formula  symmetry  case  experiment  theory  result
copper tungsten sulfide  -  freestanding sheet, +2% uniaxial strain in its plane, at right angles to a shortest lattice vector  -  DFT-HSE06  theoretical electronic band gap 2.55 eV
Ba2TiRuO6  P4/mmm, no. 123  -0.5% biaxial strain in the (001) plane  -  PET-OMat-S (machine-learned potential)  volume per atom 13.1 Å³/atom
TaSiAs  P4/nmm  +1% biaxial strain in the (001) plane  -  DFT-PBEsol  out-of-plane strain ε_⊥ for the (001) orientation -0.523 %
ordered W0.5Mo0.5Te2  -  freestanding sheet, -1% uniaxial strain along a shortest lattice vector  -  DFT-r2SCAN  DOS at the Fermi level 0.160 states/eV per atom; energy relative to the unstrained structure 0.952 meV per atom; uniaxial stress (tension positive) -0.833 N/m
ErHF  F-43m, no. 216  at 12 GPa  -  PW91+U  density of states within about 0.2 eV of the Fermi energy 2.044 states/eV per atom; mean Fermi speed 0.223 10⁵ m/s; spin polarization ratio near the Fermi energy -98.12 %; maximum site-projected spin moment 2.247 μ_B
ZrTe2I2  -  freestanding sheet  -  DFT-PBEsol  lowest Γ-point phonon frequency excluding acoustic modes (imaginary reported as negative) 43.67 1/cm
shandite-type Co3Sn2S2  -  +1.5% biaxial strain in the (10-10) plane  unstrained Co3Sn2S2 (rhombohedral shandite, R-3m): ordered moment = 0.3 μB (for Co, earlier transport measurements as cited)  DFT-PBE  maximum site-projected spin moment 0.392 μ_B; energy relative to the unstrained structure 3.476 meV per atom; mean in-plane stress (negative in compression) 2.517 GPa
ordered Sn0.25Ge0.75Se  Pm, no. 6  +1.5% uniaxial strain along [010]  -  HSE06@PBE  theoretical direct gap E_g,dir 1.234 eV